According to r2SCAN, Zr$_5$Co$_2$Bi$_2$ [Cmce] has a bismuth 6p occupation number per atom of 3.7 and an occupied Bi 6p band centre relative to E$_F$ of -2.82 eV. At the r2SCAN+rVV10 level, Pb4La2O7 [P-1] shows a hole density-of-states effective mass of 2.8 m0, a N$_v$ at room temperature of 1.2e+20 cm^-3 and a valence-band separation E$_{v1}$ − E$_{v2}$ of 0.08 eV. According to r2SCAN, Ag$_8$In$_2$Ga$_3$ [P2/m] has an average Bader charge of Ag of -0.14 e, an average Bader charge of In of 0.27 e and an average Bader charge of Ga of 0.20 e. According to r2SCAN+rVV10, CsPbInBr$_4$ [I4mm] has a calculated min. direct gap (incl. SOC) of 1.60 eV. According to r2SCAN, Ba8GaSn2 [C2/m] has a formation energy of -0.48 eV per atom. At the HSE06 level, BiCuTe$_2$ [Pnma] shows a calculated energy gap of 0.71 eV. At the r2SCAN shifted to the HSE06 gap level, MgP$_2$ [P4$_3$2$_1$2] shows a calculated absorption onset energy minus bandgap of 0.19 eV, a direct-transition absorption onset at α = 10 × 10⁴ cm⁻¹ of 3.06 eV, a 589 nm absorption coefficient due to k-conserving transitions of 0.00 per μm and a theoretical maximum power conversion efficiency of a 0.5 μm thick solar cell from direct absorption of 14.9 %. At the r2SCAN level, Y$_3$Co$_5$B$_2$ [P4/mbm] shows a net magnetization of 0.00 μB per atom. At the r2SCAN level, Y$_3$MgZn$_2$ [P4/mmm] shows an ω$_p$ of 3.00 eV, a v$_F$,rms of 3.28 ×10⁵ m/s, a resistivity–mean free path product (ρλ) of 20.3 ×10⁻¹⁶ Ω m², an ω$_p$,min of 2.87 eV, a plasma frequency along the direction where it is highest of 3.23 eV and a resistivity × MFP along the best axis of 18.7 ×10⁻¹⁶ Ω m². According to r2SCAN, Ca$_2$IrCuAl [Imm2] has a N_3d(E$_F$) of Ca in states/(eV·Ca atom) of 0.26, a N_5d(E$_F$) of Ir in states/(eV·Ir atom) of 0.36, a N_3d(E$_F$) of Cu in states/(eV·Cu atom) of 0.068 and a N_3p(E$_F$) of Al in states/(eV·Al atom) of 0.66. At the r2SCAN+rVV10 level, SrYInBr$_6$ [P-31c] shows an electron eff. mass (ab plane) of 1.6 m0 and a m$_e$*[001] of 1.1 m0. At the r2SCAN level, FeCoNiPt [Pmmm] shows a J$_s$ of 1.43 T and a spin polarization at E$_F$ of -37 %. Measurements on Fe0.25Co0.25Ni0.25Pt0.25 (alloy, Fm-3m) find a saturation moment per atom of 1.464 μB (magnetization isotherm at 50 K).